Crystal & Symmetry & Case & Functional & Remark & Result & experimental value \\
\hline
double perovskite Cs2AgInF6 & - & uniaxial strain ε = +3% along [001] & HSE06@PBE & - & calculated band-gap energy 3.94 eV & - \\
Nb2CN & Imma & uniaxial strain ε = -0.5% along [100] & PBE & - & longest C–neighbour distance in the first coordination sphere 2.232 Å; strain averaged over the two transverse directions 0.129 % & - \\
Sc7Cl10 (heptascandium decachloride) & C2/m & -1% isotropic strain within the (001) plane & PBEsol & - & average volume per atom 23.3 Å3/atom & unstrained Sc7Cl10 (C2/m): volume = 23.71 Å³/atom (diffraction) \\
Ba3HfTi2O9 & Amm2 & - & SCAN & doubtful & reciprocal of the direction-averaged inverse hole effective mass 1.460 m₀ & - \\
WNiSi & Amm2 & - & SevenNet-l3i5 (machine-learned potential) & - & ΔHf -0.28 eV/atom & - \\
TaNi3 & Pmmn & +0.5% uniaxial strain along [001] & PBE & - & longest Ta–neighbour distance in the first coordination sphere 2.651 Å; strain averaged over the two transverse directions -0.153 % & - \\
AsSb3 & Cm & - & rVV10 & - & average volume per atom 31.2 Å3/atom & - \\
NbTi2Mo3N6 & P3m1 & - & r2SCAN & - & density of electronic states g(E) within roughly 0.4 eV on either side of the Fermi level 0.499 states/eV per atom & - \\